Simulation summary

Q: What does r2SCAN give for CsFeF₃ (space group C2/c) (remark: the magnetic order is undecided)?
A: The largest atomic magnetic moment is 3.42 μ_B, the saturation magnetization is 0.52 T and the energy of the lowest non-ferromagnetic order relative to the ferromagnetic state is 0.0 meV per magnetic atom.
In experiments on CsFeF3 (6H hexagonal perovskite, P63/mmc), the saturation moment per atom is 0.262 μB (4.2 K).

Task: estimate the r2SCAN result for ScHfFe₄ (space group R3̄m).
Answer: largest atomic magnetic moment 2.49 μ_B, saturation magnetization 0.95 T, magnitude of the spin polarisation P at the Fermi energy 2 % and energy of the lowest non-ferromagnetic order relative to the ferromagnetic state 102 meV per magnetic atom

Task: estimate the r2SCAN+U result for LiNi₂RhO₄ (space group Cmmm).
Answer: largest atomic magnetic moment 1.66 μ_B, saturation magnetization 0.00 T and energy of the lowest non-ferromagnetic order relative to the ferromagnetic state -109 meV per magnetic atom

Task: estimate the r2SCAN result for MnFe₂B₃ (space group C2).
Answer: largest atomic magnetic moment 2.37 μ_B, saturation magnetization 1.49 T, magnitude of the spin polarisation P at the Fermi energy 30 % and energy of the lowest non-ferromagnetic order relative to the ferromagnetic state 38 meV per magnetic atom

Q: What does r2SCAN+rVV10 give for Cs₂Mn₂VS₄ (space group Ibam)?
A: The largest atomic magnetic moment is 3.83 μ_B and the saturation magnetization is 0.00 T.

Q: What does r2SCAN give for Mn₃GeTe₂ (space group R3̄m)?
A: The largest atomic magnetic moment is 4.33 μ_B, the saturation magnetization is 0.28 T, the magnitude of the spin polarisation P at the Fermi energy is 44 % and the energy of the lowest non-ferromagnetic order relative to the ferromagnetic state is -11 meV per magnetic atom.

Q: What does r2SCAN+U give for BaNiOsO₆ (space group P312)?
A: The largest atomic magnetic moment is 1.64 μ_B, the saturation magnetization is 0.00 T and the energy of the lowest non-ferromagnetic order relative to the ferromagnetic state is 0.0 meV per magnetic atom.

Q: What does r2SCAN give for Y₃Mn₂CoSi₃ (space group P4/nmm)?
A: The largest atomic magnetic moment is 3.57 μ_B, the saturation magnetization is 0.03 T, the magnitude of the spin polarisation P at the Fermi energy is 3 % and the energy of the lowest non-ferromagnetic order relative to the ferromagnetic state is -139 meV per magnetic atom.

Q: What does r2SCAN+U give for MnO₂ (space group P3̄1m)?
A: The largest atomic magnetic moment is 2.58 μ_B, the saturation magnetization is 0.00 T and the energy of the lowest non-ferromagnetic order relative to the ferromagnetic state is -29.1 meV per magnetic atom.
In the lab, MnO2 (rutile, P42/mnm) shows an ordered moment of 2.34 μB (for Mn, neutron scattering).

Q: What does r2SCAN+rVV10 give for LiRh (space group P6̄m2) (remark: the magnetic order is undecided)?
A: The largest atomic magnetic moment is 0.36 μ_B, the saturation magnetization is 0.00 T, the magnitude of the spin polarisation P at the Fermi energy is 0.0 % and the energy of the lowest non-ferromagnetic order relative to the ferromagnetic state is -2.7 meV per magnetic atom.

Q: What does r2SCAN+U give for CoVO₄ (space group C2)?
A: The largest atomic magnetic moment is 2.84 μ_B, the saturation magnetization is 0.00 T and the energy of the lowest non-ferromagnetic order relative to the ferromagnetic state is -11 meV per magnetic atom.

Q: What does r2SCAN+U give for FeSb₂O₃F₂ (space group Cmcm) (remark: the magnetic order is undecided)?
A: The largest atomic magnetic moment is 3.44 μ_B, the saturation magnetization is 0.34 T and the energy of the lowest non-ferromagnetic order relative to the ferromagnetic state is 0.0 meV per magnetic atom.